DFT results

crystal & space group & system & method & remark & result & measured \\
\hline
Yb2Pd2In & P4/mbm & neutral Yb vacancy, 40-atom cell & PBEsol & doubtful: the average over energy may be far from the value at the Fermi level itself, and can even change the other way & average DOS within approximately ±0.4 eV of the Fermi level 5.013 states/eV per atom & - \\
tetragonal FeCoPd2P2 & No. 115 & - & PBEsol & - & average DOS within approximately ±0.4 eV of the Fermi level 0.628 states/eV per atom & - \\
fcc palladium & - & Nb_Pd defect, substitution level 1/27 & PBEsol & - & energy of substitution -2.9 eV & - \\
orthorhombic SrCuO2(100) & No. 63 & t_film = 7.2 Å & PBEsol & - & calculated bandgap 0.0 eV & SrCuO2 (Cmcm): optical gap = 1.42 eV (roughly, for light polarised along the Cu–O chains, at 300 K, by optical absorption and photoreflectance, on a single crystal) \\
orthorhombic NbPt2 & No. 71 & - & PBEsol & - & average DOS within approximately ±0.2 eV of the Fermi level 0.535 states/eV per atom; average band velocity magnitude at EF 6.262 10⁵ m/s & - \\
monoclinic lithium azide & No. 12 & - & BLYP+D3 & doubtful & hole effective mass (harmonic mean over directions) 2.012 mₑ & - \\
Ir6Al2B & - & (111) film, about 9 Å thick (on the ordered crystal's own axes), with Cd for the outermost Al & PBEsol & - & calculated bandgap 0.0 eV & - \\
TiWGe2Si2 & F222 & - & r²SCAN & - & elastic Debye temperature θD 490.0 K & - \\
monoclinic La3Ru2Cu4(001) & No. 12 & t_film = 8.0 Å & optB86b-vdW & doubtful: it includes the strain energy of another functional's geometry & E_surf 1.2 J/m² & - \\
monoclinic CoFCl & No. 11 & - & mTASK & - & largest single-site spin moment (m_max) 2.804 Bohr magnetons & - \\
rhombohedral Ba2PtCu(11-20) & No. 160 & t_film = 6.7 Å & PBEsol & - & average DOS within approximately ±0.2 eV of the Fermi level 0.658 states/eV per atom & - \\
cubic Ba2ScIrO6 & No. 225 & neutral Sc_i defect, 30-atom host supercell, chemical potentials taken from the elemental phases & r2SCAN+rVV10 & doubtful: it includes the strain energy of another functional's geometry & defect formation energy -2.0 eV & - \\
monoclinic CaRu2Ga5 & No. 12 & - & LDA (VWN) & - & average DOS within approximately ±0.4 eV of the Fermi level 0.478 states/eV per atom & - \\
trigonal TiTaSi & No. 157 & - & r²SCAN & - & average DOS within approximately ±0.4 eV of the Fermi level 0.759 states/eV per atom & - \\
trigonal TiTa3V8 & No. 156 & - & PBEsol & - & average DOS within approximately ±0.4 eV of the Fermi level 1.177 states/eV per atom & - \\
MnSn & P6/mmm & - & HISS & - & average DOS within approximately ±0.2 eV of the Fermi level 0.306 states/eV per atom; spin polarisation near the Fermi level -4.40 %; largest single-site spin moment (m_max) 4.029 Bohr magnetons & - \\